| crystal | symmetry | system | theory | cell volume per atom [A^3/atom] | experiment |
|---|---|---|---|---|---|
| Cu2InGaTe4 | I-42m | - | PET-MAD-S 1.6 (machine-learned potential) | 28.8 | - |
| rhombohedral Ga5N3As2 | No. 160 | - | DFT-HSE06 | 15.5 | - |
| orthorhombic Rb2Li2ZrTe4 | No. 21 | - | PET-OMAD-S (machine-learned potential) | 34.6 | - |
| tetragonal ordered SrS0.25Se0.75 | No. 123 | - | PET-OMat-S (machine-learned potential) | 30.4 | - |
| tetragonal Sr2Cu2InSi | No. 99 | - | DFT-PBEsol | 23.2 | - |
| monoclinic K2RbSc3Te6 | No. 8 | - | DFT-PBEsol | 32.0 | - |
| rhombohedral Sc2SnSb | No. 166 | - | MACE-MPA-0 (machine-learned potential) | 25.4 | - |
| Ti2WNi | Immm | - | DFT-PBEsol | 14.2 | - |
| CaB2C2 | Pnnm | - | PET-OMAD-S (machine-learned potential) | 10.8 | - |
| orthorhombic B4NAs3 | No. 38 | - | WC | 11.8 | - |
| SrHfP2O8 | P-3 | - | DFT-HSE06 | 14.1 | - |
| cubic IrSb3 | No. 204 | -0.8% biaxial strain in the (111) plane | PET-MAD-S 1.6 (machine-learned potential) | 25.1 | unstrained IrSb3 (Im-3): volume = 24.73 Å³/atom (diffraction) |
| trigonal ZrTa2Rh9 | No. 164 | - | DFT-r2SCAN | 14.7 | - |
| tetragonal Rb2In2PbSn | No. 99 | - | r2SCAN+rVV10 | 35.5 | - |
| Ni2In-type MnCoGe | - | - | DFT-r2SCAN | 12.7 | - |
| orthorhombic TiV2RuN2 | No. 44 | - | DFT-HSE06 | 10.6 | - |
| Hf2Nb3Pt | R-3m | - | DFT-PBEsol | 18.6 | - |
| NiAs-type SnCu | - | +2% biaxial strain in the (0001) plane | HISS | 19.3 | unstrained SnCu (P63/mmc): volume = 19.33 Å³/atom (diffraction) |
| tetragonal MgAl2Te4 | No. 97 | - | PET-OMAD-S (machine-learned potential) | 28.6 | - |
| orthorhombic PbCdSn2Te3Se | No. 47 | - | PET-MAD-S 1.6 (machine-learned potential) | 30.8 | - |
| Ga3BP3Sb | Amm2 | - | DFT-r2SCAN | 19.7 | - |
| Sc2PN | P4/mmm | - | DFT (LDA) | 14.4 | - |
| Ba2BiTaO6 | C2/m | +1% biaxial strain in the (100) plane | DFT-r2SCAN | 16.0 | - |
| trigonal ZrSn3S3Se5 | No. 156 | - | DFT (LDA) | 23.4 | - |
| trigonal LaZrCo2Ge2 | No. 164 | - | HSEsol | 17.8 | - |
| trigonal Cd2HgSSe2 | No. 156 | - | DFT (LDA) | 26.5 | - |
| hexagonal MgNi2Al | No. 194 | - | rev-vdW-DF2 | 13.9 | - |
| trigonal La3LuS6 | No. 156 | - | DFT-PBEsol | 24.5 | - |
| tetragonal ordered Sc0.5Al0.5N | No. 129 | - | PET-OMAD-S (machine-learned potential) | 9.9 | - |
| cubic TaNb6Zn | No. 200 | - | BLYP | 18.6 | - |
| orthorhombic WPd3 | No. 69 | - | EAM (force field) | 15.7 | - |
| hexagonal RbBeP | No. 194 | - | DFT-r2SCAN | 22.4 | - |